First-principles data

NiMnBr4 [P21212] by r2SCAN+U+rVV10 → magnetic moment 0.00 μB per atom
MnOsSb [F-43m] by r2SCAN meta-GGA → largest atomic moment 3.58 μB, magnetisation 0.00 T, size of the spin polarisation at Fermi level 0.0 %, lead of parallel spins over the best other order -185 meV per magnetic atom
NaCo5O8 [R-3m] by DFT (PBE) → magnetic moment 0.00 μB per atom
Rb4PdSn4 [C2/c] by DFT (PBE) → density 4.27 g/cm³, cohesive energy 2.50 eV/atom
Th2N2Te [I4/mmm] by rev-vdW-DF2 → calculated least direct gap 1.57 eV
NaCu3Mg4O12 [Im-3] by r2SCAN meta-GGA → magnetic moment 0.30 μB per atom
Pb(OH)I [Pnma] by DFT (PBE) → volume 22.9 Å³ per atom; vs expt.: volume = 21.56 Å³/atom (diffraction)
Ti2NiSi6 [C222], no spin by DFT (PBE) → density 4.39 g/cm³, cohesive energy 5.09 eV/atom, states at Fermi level 0.22 per eV per atom